## CsTlIn<sub>2</sub>I<sub>4</sub> (P2/m), +0.5% uniaxial strain along [010]
DFT-PBEsol results
remark: without LO-TO splitting
top optical phonon: 82 cm⁻¹

## SrMg2Bi2 (I4/mmm), +2% biaxial strain in the (001) plane, other dimensions held
hybrid DFT (HSE06) results
remark: without LO-TO splitting
top optical phonon: 241 cm⁻¹

## HfZr<sub>3</sub>CN<sub>2</sub> (Imm2)
DFT-PBEsol results
remark: without LO-TO splitting
top optical phonon: 571 cm⁻¹

## TiReSn<sub>2</sub>S<sub>8</sub> (C2/m)
DFT-PBEsol results
remark: without LO-TO splitting
top optical phonon: 363 cm⁻¹

## RuNiIr (I4mm)
DFT-PBEsol results
remark: without LO-TO splitting
top optical phonon: 259 cm⁻¹

## AsSBr (P6<sub>3</sub>mc)
PET-OMat-S+D3(BJ) (machine-learned potential) results
remark: without LO-TO splitting
top optical phonon: 326 cm⁻¹

## CsOsF6 (R-3), -1.5% uniaxial strain along [1-100]
DFT (r2SCAN) results
remark: without LO-TO splitting
top optical phonon: 675 cm⁻¹

## rock-salt PbS, +4.5% shear strain between [110] and [001]
rVV10 results
remark: without LO-TO splitting
top optical phonon: 74 cm⁻¹
experiment: unstrained PbS (Fm-3m): highest zone-centre phonon = 65.04 cm⁻¹ (300 K, zone-centre TO phonon)

## Sc<sub>10</sub>CuAu (I4/mmm)
PET-OMat-S (machine-learned potential) results
remark: without LO-TO splitting
top optical phonon: 200 cm⁻¹

## MnRhTe (F-43m)
DFT-PBEsol results
remark: without LO-TO splitting
top optical phonon: 207 cm⁻¹

## HfZr<sub>3</sub>Br<sub>8</sub> (R3m)
r²SCAN+D3(BJ) results
remark: without LO-TO splitting
top optical phonon: 267 cm⁻¹

## LuVO<sub>4</sub> (Cmcm)
r²SCAN+D3(BJ)-ATM results
remark: without LO-TO splitting
top optical phonon: 949 cm⁻¹
experiment: LuVO4 (I41/amd): highest zone-centre phonon = 901 cm⁻¹ (Raman)

## MgAl2Se4 (I-42m)
PET-OMAD-S (machine-learned potential) results
remark: without LO-TO splitting
top optical phonon: 406 cm⁻¹

## InGaAsBi (P-4m2), on the lattice of InGaAsSb
DFT (r2SCAN) results
remark: without LO-TO splitting
top optical phonon: 238 cm⁻¹

## Mg<sub>2</sub>HgZn<sub>2</sub>Te<sub>5</sub> (R3m)
PET-OMAD-S (machine-learned potential) results
remark: without LO-TO splitting
top optical phonon: 276 cm⁻¹

## α-quartz SiO<sub>2</sub> (P3<sub>2</sub>21), -1% biaxial strain in the (0001) plane
DFT (r2SCAN) results
remark: without LO-TO splitting
top optical phonon: 1162 cm⁻¹
experiment: unstrained SiO2 (P3221): highest zone-centre phonon = 1157 cm⁻¹ (1.5 K, infrared reflectivity fit)

## BeO (P42/mnm)
DFT (r2SCAN) results
remark: without LO-TO splitting
top optical phonon: 996 cm⁻¹
experiment: BeO (bromellite, P63mc): highest zone-centre phonon = 1097 cm⁻¹ (Raman)

## MnSi<sub>2</sub> (I4/mcm)
hybrid DFT (HSE06) results
remark: without LO-TO splitting
top optical phonon: 416 cm⁻¹

## Ba<sub>3</sub>Lu<sub>4</sub>O<sub>9</sub> (R32)
DFT-PBEsol results
remark: without LO-TO splitting
top optical phonon: 677 cm⁻¹

## ZrPt2S5Se (Cm)
r²SCAN+rVV10 results
remark: without LO-TO splitting
top optical phonon: 367 cm⁻¹

## FeRu<sub>3</sub> (C2/m)
DFT-PBEsol results
remark: not the ground state; without LO-TO splitting
top optical phonon: 231 cm⁻¹

## MgSc<sub>2</sub>Zn (Fm-3m)
hybrid DFT (HSE06) results
remark: without LO-TO splitting
top optical phonon: 278 cm⁻¹

## LiBaP (P-6m2)
rev-vdW-DF2 results
remark: without LO-TO splitting
top optical phonon: 375 cm⁻¹

## ZnGa<sub>2</sub>SiO<sub>6</sub> (P-3m1)
rVV10 results
remark: without LO-TO splitting
top optical phonon: 771 cm⁻¹